Computed values

Crystal; Symmetry; Case; Functional; Remark; Result; experiment
tetragonal Zn2AuCaGe; I4mm, No. 107; -; OFR2; doubtful: it includes the strain energy of another functional's geometry; ΔEf -0.48 eV atom⁻¹; -
orthorhombic Sc2S2Se; Immm, No. 71; -; optB88-vdW; doubtful; average electron effective mass 0.47 m_e; -
rutile germanium(IV) oxide; P42/mnm, No. 136; -1% [001] uniaxial strain; hybrid DFT (HSE06); -; calculated band-gap energy 3.81 eV; unstrained GeO2 (rutile, P42/mnm): band gap = 4.68 eV
orthorhombic MoNbSi; Ima2, No. 46; -; PET-MAD-S 1.6 (machine-learned potential); -; mean atomic volume 15.3 Å3/atom; -
tetragonal ScNaO2; I-42d, No. 122; -; HISS; -; calculated direct band gap 6.324 eV; -
CsRb2P; Fm-3m; on the lattice of CsRb2As; PBEsol+D3(BJ); -; lowest zone-center optical phonon frequency (negative if imaginary) 63.45 1/cm; -
hexagonal YHBrI; P63mc, No. 186; pressure: 3 GPa; r2SCAN+D3(BJ); -; lowest zone-center optical phonon frequency (negative if imaginary) 28.16 1/cm; -
In3Al3NP5; P3m1; at 1.5 GPa; DFT (PBEsol); without LO-TO splitting; highest Γ-point phonon frequency 520 1/cm; -
Ru2Cu; R32; -; WC; -; electronic density of states near the Fermi level (within about 0.2 eV) 1.301 states/eV per atom; -
CdPbF6; R-3; on the lattice of ZnPbF6; DFT (PBEsol); -; "lowest zone-center optical phonon frequency (negative if imaginary) 84.14 1/cm; direction-averaged optical dielectric constant 2.872; static refractive index n(0) averaged over directions 1.695; optical birefringence (extraordinary minus ordinary) 0.010"; -
orthorhombic Al4CuPtRh2; C222, No. 21; -; DFT (PBEsol); -; calculated band-gap energy 0.00 eV; -
CdS; R3m; +2.25% biaxial strain in the (0001) plane, other dimensions held; DFT (r2SCAN); without LO-TO splitting; highest Γ-point phonon frequency 279 1/cm; CdS (F-43m): highest zone-centre phonon = 246 cm⁻¹ (film, 4.1 nm, 100 K, in situ resonant Raman)
Na2MnSnS4; I-4; +1% biaxial strain in the (001) plane; r2SCAN+rVV10; doubtful: it relaxed to a cell whose proportions differ from the given one's by over 8%; "largest atomic spin magnetic moment 4.318 μ_B; elastic strain energy 0.357 meV per atom; ⟨σ∥⟩ (tension positive) 0.249 GPa"; -
tetragonal Al4NiSi; P4/mmm, No. 123; -; hybrid DFT (HSE06); -; electronic density of states near the Fermi level (within about 0.2 eV) 0.260 states/eV per atom; -
cubic CuWTaTi; F-43m, No. 216; -; DFT (PBEsol); -; "stiffness matrix element C44 88.41 GPa; Drude ħω_p (rms average over x, y and z) 4.698 eV; orientation-averaged ρλ product 8.611 10⁻¹⁶ Ω m²; Hill-averaged Poisson ratio 0.352; longitudinal sound speed in the polycrystalline material 4.718 km s⁻¹; transverse acoustic velocity vT in polycrystalline form 2.252 km s⁻¹"; -
rhombohedral Zn3RuCa2; R-3m, No. 166; -; DFT (LDA); -; electronic density of states near the Fermi level (within about 0.2 eV) 0.553 states/eV per atom; -
PtAu; P4/nmm; 2 + 2 superlattice; DFT (PBEsol); -; "electronic density of states near the Fermi level (within about 0.4 eV) 0.915 states/eV per atom; Drude ħω_p (rms average over x, y and z) 5.807 eV; in-plane Drude plasma frequency 6.261 eV; intraband plasma energy for polarisation parallel to the c axis 4.770 eV; orientation-averaged ρλ product 8.021 10⁻¹⁶ Ω m²; ab-plane ρ × λ 7.072 10⁻¹⁶ Ω m²"; -
orthorhombic Al3AuLa2CaGe2; Amm2, No. 38; -; r2SCAN+SOC; -; mean atomic volume 22.6 Å3/atom; -
NaH; Fm-3m; -; PET-OMAD-S (machine-learned potential); -; "longitudinal sound speed in the polycrystalline material 5.680 km s⁻¹; transverse acoustic velocity vT in polycrystalline form 3.551 km s⁻¹; Debye temperature ΘD from the average sound velocity 485.8 K"; -
trigonal La3Sb2Te; P-3m1, No. 164; -; DFT (PBEsol); -; bulk modulus B0 59 GPa; -
monoclinic ordered Ga0.5Al0.5P0.75Sb0.25; C2, No. 5; -; DFT (PBEsol); -; "longitudinal sound speed in the polycrystalline material 5.893 km s⁻¹; transverse acoustic velocity vT in polycrystalline form 3.354 km s⁻¹; Debye temperature ΘD from the average sound velocity 395.2 K"; -
cubic InPtTi6; Pm-3, No. 200; -; hybrid DFT (HSE06); -; electronic density of states near the Fermi level (within about 0.2 eV) 0.595 states/eV per atom; -
rhombohedral PbNi5; R32, No. 155; -; hybrid DFT (HSE06); doubtful: the run may have ended in a false, metastable or unconverged electronic or spin state; lowest zone-center optical phonon frequency (negative if imaginary) -326.1 1/cm; -
orthorhombic BiSbO3; Pna21, No. 33; -; DFT (PBEsol); without LO-TO splitting; highest Γ-point phonon frequency 635 1/cm; -